With DFT-r2SCAN, we obtain for MgNbO₃ (P-1, No. 2) an enthalpy of formation of -2.86 eV atom⁻¹.
Calculations on LaAlGe (Cmcm, No. 63) with DFT-r2SCAN yield a net magnetic moment μ of 0.00 Bohr magnetons per atom.
With r2SCAN+U, we obtain for Fe(BF₄)F (P4/n, No. 85) a maximum atomic magnetic moment μ_max of 3.40 μ_B, a saturation magnetisation μ_0M_s of 0.00 T and a ferromagnetic stabilization energy relative to the lowest competing magnetic order of -19.6 meV per magnetic atom.
Calculations on SrCaTiO4 (Aem2) with DFT-r2SCAN yield an enthalpy of formation of -3.34 eV atom⁻¹.
With DFT-r2SCAN, we obtain for SiAs2 (P-42m) a volume per atom of 22.2 Å3/atom. Measurements on SiAs2 (Pa-3) find a volume of 18.21 Å³/atom (diffraction).
With r2SCAN+rVV10, we obtain for SrMn₂O₄ (P2₁/m, No. 11) an enthalpy of formation of -2.44 eV atom⁻¹.
With r2SCANh, we obtain for ZnBe₂O₃ (Cmcm, No. 63) a theoretical E_g of 5.02 eV.
With RPBE against the same mixture, we obtain for ZrOsP (P-62m, No. 189) (compare: mixture) a ΔE_RPBE vs. competing-phase mixture of 24 meV atom⁻¹.
Calculations on Mn2BeB5 (Cm) with DFT-r2SCAN yield a volume per atom of 7.7 Å3/atom.
With r2SCAN+rVV10, we obtain for LuYCl₆ (R3, No. 146) a volume per atom of 29.0 Å3/atom.
With DFT-r2SCAN, we obtain for TaON (Pnma) a volume per atom of 9.2 Å3/atom. In experiments on TaON (P21/c), the volume is 10.76 Å³/atom (diffraction).
Calculations on MnBO3 (R-3) with DFT-r2SCAN (remark: the magnetic order is undecided) yield a net magnetic moment μ of 0.20 Bohr magnetons per atom.
Calculations on ZrAl₄C₄ (R-3m, No. 166) with DFT-r2SCAN yield a volume per atom of 11.8 Å3/atom.
With DFT-r2SCAN, we obtain for LuFe₄As₂ (P4₂/mnm, No. 136) an enthalpy of formation of -0.41 eV atom⁻¹.
Calculations on TlHgF₃ (Pnma, No. 62) with DFT-r2SCAN yield a ρ of 8.57 g/cm3, an energy relative to the most stable decomposition products of 23 meV atom⁻¹ and a crystal binding energy relative to isolated atoms of 2.77 eV atom⁻¹.
With DFT-PBE, we obtain for KWPN4 (I-4) a ρ of 4.06 g/cm3 and a crystal binding energy relative to isolated atoms of 5.33 eV atom⁻¹.